Q: What does MACE-MPA-0 (machine-learned potential) give for trigonal Ge3As4 in P31c, #159?
A: The shear modulus (Hill average) is 14.54 GPa, the Young's modulus (Hill average) is 38.84 GPa, the elastic constant C11 is 58.66 GPa, the elastic constant C12 is 31.61 GPa, the elastic constant C13 is 23.84 GPa and the elastic constant C33 is 80.08 GPa.

Q: What does PET-OMat-S (machine-learned potential) give for Sn6C5Ge in Cm?
A: The shear modulus (Hill average) is 64.29 GPa and the Young's modulus (Hill average) is 157.2 GPa.

Task: estimate the DFT (PBEsol) result for trigonal ordered Al0.5Ga0.5P in P3m1, #156.
Answer: shear modulus (Hill average) 47.68 GPa, Young's modulus (Hill average) 120.7 GPa, elastic constant C11 155.9 GPa, elastic constant C12 57.29 GPa and elastic constant C13 41.41 GPa

Q: What does SevenNet-l3i5 (machine-learned potential) give for Sc2InGaS6 in Cm?
A: The shear modulus (Hill average) is 20.00 GPa, the Young's modulus (Hill average) is 51.22 GPa, the Poisson's ratio (Hill average) is 0.281, the longitudinal speed of sound in a polycrystal is 4.345 km/s, the transverse speed of sound in a polycrystal is 2.399 km/s and the elastic Debye temperature is 282.7 K.

Q: What does SevenNet-l3i5 (machine-learned potential) give for ScGa2AlN4 in P-42m?
A: The shear modulus (Hill average) is 70.11 GPa, the Young's modulus (Hill average) is 183.0 GPa, the elastic constant C11 is 214.5 GPa, the elastic constant C12 is 128.6 GPa, the elastic constant C13 is 128.3 GPa and the elastic constant C33 is 210.5 GPa.

Q: What does MACE-MPA-0 (machine-learned potential) give for tetragonal Sr2NbSnO6 in P4/mmm, #123?
A: The shear modulus (Hill average) is 70.49 GPa, the Young's modulus (Hill average) is 179.2 GPa, the elastic constant C11 is 260.7 GPa, the elastic constant C12 is 61.09 GPa, the elastic constant C13 is 66.97 GPa and the elastic constant C33 is 262.1 GPa.

Task: estimate the PBE+D3(BJ) result for trigonal Te in P3221.
Answer: shear modulus (Hill average) 23.79 GPa, Young's modulus (Hill average) 58.57 GPa, energy relative to the P3121 structure 0.00 meV/atom and Poisson's ratio (Hill average) 0.231
In the lab, it shows a shear modulus of 16 GPa (trigonal), a Young's modulus of 41 GPa and a Poisson's ratio of 0.33 (hexagonal).

Task: estimate the DFT (PBE) result for monoclinic ordered PbZr0.5Hf0.5O3 in Cm, #8.
Answer: shear modulus (Hill average) 56.72 GPa, Young's modulus (Hill average) 147.6 GPa, Poisson's ratio (Hill average) 0.301, longitudinal speed of sound in a polycrystal 4.779 km/s and transverse speed of sound in a polycrystal 2.548 km/s

Q: What does PET-OMat-S (machine-learned potential) give for orthorhombic ordered Sn0.25Si0.75C in Amm2, #38?
A: The shear modulus (Hill average) is 140.5 GPa and the Young's modulus (Hill average) is 333.7 GPa.

Task: estimate the SevenNet-0 (machine-learned potential) result for Nb2OC in Imm2.
Answer: shear modulus (Hill average) 85.77 GPa, Young's modulus (Hill average) 231.2 GPa, Poisson's ratio (Hill average) 0.348, longitudinal speed of sound in a polycrystal 6.903 km/s, transverse speed of sound in a polycrystal 3.332 km/s and elastic Debye temperature 494.1 K

Q: What does MACE-MPA-0 (machine-learned potential) give for cubic calcium stannate?
A: The shear modulus (Hill average) is 83.09 GPa, the Young's modulus (Hill average) is 210.4 GPa, the elastic constant C11 is 288.9 GPa, the elastic constant C12 is 80.50 GPa, the elastic constant C44 is 71.38 GPa and the Poisson's ratio (Hill average) is 0.266.
Experimentally, CaSnO3 (Pnma) has a shear modulus of 88 GPa (powder, ultrasonic interferometry).

Q: What does MACE-MPA-0 (machine-learned potential) give for rhombohedral ordered NaTa0.5Nb0.5O3 in R3, #146?
A: The shear modulus (Hill average) is 57.66 GPa, the Young's modulus (Hill average) is 147.4 GPa, the elastic constant C11 is 208.4 GPa, the elastic constant C12 is 68.79 GPa, the elastic constant C13 is 64.17 GPa and the elastic constant C33 is 186.8 GPa.

Task: estimate the GFN1-xTB (tight binding) result for monoclinic ordered Sn0.3125Ge0.0625Si0.625 in P2, #3.
Answer: shear modulus (Hill average) 26.81 GPa, Young's modulus (Hill average) 70.78 GPa, Poisson's ratio (Hill average) 0.320, Vickers hardness (empirical estimate) 4.049 GPa, longitudinal speed of sound in a polycrystal 5.010 km/s and transverse speed of sound in a polycrystal 2.578 km/s

Q: What does DFT (r2SCAN) give for rhombohedral ordered Ga0.25Al0.75As0.75P0.25 in R3m, #160?
A: The shear modulus (Hill average) is 47.15 GPa, the Young's modulus (Hill average) is 118.0 GPa, the elastic constant C11 is 150.5 GPa, the elastic constant C12 is 48.29 GPa and the elastic constant C13 is 38.22 GPa.

Q: What does SevenNet-l3i5 (machine-learned potential) give for rhombohedral ordered AlP0.25As0.25Sb0.5 in R3m, #160?
A: The shear modulus (Hill average) is 25.58 GPa, the Young's modulus (Hill average) is 66.71 GPa, the elastic constant C11 is 90.81 GPa, the elastic constant C12 is 36.18 GPa, the elastic constant C13 is 38.10 GPa and the elastic constant C33 is 105.3 GPa.

Task: estimate the SevenNet-l3i5+D3(BJ) (machine-learned potential) result for monoclinic SnTi2O6 in C2, #5.
Answer: shear modulus (Hill average) 6.58 GPa, Young's modulus (Hill average) 15.78 GPa, Poisson's ratio (Hill average) 0.200, longitudinal speed of sound in a polycrystal 2.315 km/s, transverse speed of sound in a polycrystal 1.418 km/s and elastic Debye temperature 179.5 K